First-principles data

## hexagonal CuCo3 in P-6m2
DFT-LDA results
net magnetic moment: 1.11 μB/atom

## rock salt SiC, under biaxial strain of +2% in the (001) plane
PET-OMat-S (machine-learned potential) results
volume: 8.6 Å³/atom
experiment: unstrained SiC (24-layer polytype, R3m): volume = 10.37 Å³/atom (diffraction)

## orthorhombic CoCdO2 in Pmc2_1, alternating spin-up and spin-down (100) planes
DFT (PBEsol) results
largest spin moment on one atom: 2.286 μB
energy relative to the ferromagnetic start: -29.01 meV per Co atom

## monoclinic Ni4EuBaP4 in C2/m
DFT (PBEsol) results
net magnetic moment: 0.70 μB/atom

## tetragonal FeCrB2 in I4_1md
DFT (PBE) results
density of states within about 0.2 eV of the Fermi level: 0.546 states/eV per atom
spin polarisation near the Fermi level: -16.84 %
largest spin moment on one atom: 1.559 μB

## 18R-ZnS, uniaxial [0001] strain of +1%
DFT (PBEsol) results
lattice constant a: 3.778 Å
lattice constant c: 56.31 Å
density: 4.183 g/cm³
mean distance to the nearest neighbour: 2.323 Å
shortest distance from Zn to its first shell of neighbours: 2.322 Å
longest distance from Zn to its first shell of neighbours: 2.334 Å
experiment: unstrained ZnS (15R, R3m): a = 3.82, c = 46.8 Å (hexagonal axes); unstrained ZnS (phase not stated): density = 4.08 g/cm³ (CVD)

## β-MnO2 in P4_2/mnm
optB86b-vdW results
remark: not the ground state
calculated band gap: 0.00 eV
experiment: band gap = 0.26 eV (β)

## monoclinic AlY3O6 in Cm
DFT (PBEsol) results
mean electron effective mass: 0.44 m_e

## zinc-blende GaAs in F-43m, -1.6% biaxial strain in the (001) plane
GFN1-xTB (tight binding) results
energy relative to the unstrained cell: 3.317 meV/atom
mean in-plane stress, positive in tension: -1.418 GPa

## tetragonal NiYF6 in P4_2/mcm
PBE+U results
volume: 12.2 Å³/atom

## monoclinic NiCo4Si10 in C2/m
GFN1-xTB (tight binding) results
volume: 13.8 Å³/atom

## rhombohedral AlBNAs in R3m
PBE+D3(BJ) results
calculated smallest direct gap: 0.728 eV

## rhombohedral Fe2BiScO6 in R3
rSCAN results
remark: doubtful
mean electron effective mass: 8.94 m_e

## Pb3TeO6 in Cmcm
rVV10 results
formation energy: -1.10 eV/atom

## rhombohedral SnPb in R-3m
LDA (VWN) results
density of states within about 0.2 eV of the Fermi level: 0.516 states/eV per atom
mean Fermi velocity: 13.26 10⁵ m/s

## Zr7C3N4 in C2/m
DFT (PBE) results
formation energy: -1.45 eV/atom

## beta-LiAl in Fd-3m
optB86b-vdW results
remark: without LO-TO splitting
highest zone-center phonon frequency: 363 cm-1

## Au3Ga3Se4Te2, sheet, on the lattice of In3Ga3Se4Te2
DFT (PBE) results
density of states within about 0.2 eV of the Fermi level: 0.354 states/eV per atom

## cubic GaTi3 in Fm-3m
DFT (PBEsol) results
density of states within about 0.2 eV of the Fermi level: 1.232 states/eV per atom
mean Fermi velocity: 2.063 10⁵ m/s
spin polarisation near the Fermi level: 0.54 %
shear modulus (Hill average): 35.42 GPa
Young's modulus (Hill average): 96.98 GPa
largest spin moment on one atom: 0.661 μB

## tetragonal PbSnSi2Ge4 in I-4
PET-OMat-S (machine-learned potential) results
volume: 26.2 Å³/atom

## Heusler AlMn2V
WC results
remark: doubtful
density of states within about 0.2 eV of the Fermi level: 0.719 states/eV per atom
mean Fermi velocity: 2.255 10⁵ m/s
spin polarisation near the Fermi level: -89.54 %
largest spin moment on one atom: 1.312 μB
experiment: ordered moment = 1.5 μB (for Mn, give or take 0.3, by neutron diffraction)

## monoclinic SnSi3O8 in C2
DFT (PBEsol) results
mean electron effective mass: 0.75 m_e

## trigonal InSc2N3 in P-3m1, at 4.5 GPa
DFT (PBE) results
remark: without LO-TO splitting
highest zone-center phonon frequency: 617 cm-1

## orthorhombic Na2GeO3 in Cmc2_1, at 10 GPa
DFT (PBEsol) results
hole mass (harmonic mean over directions): 2.925 m_e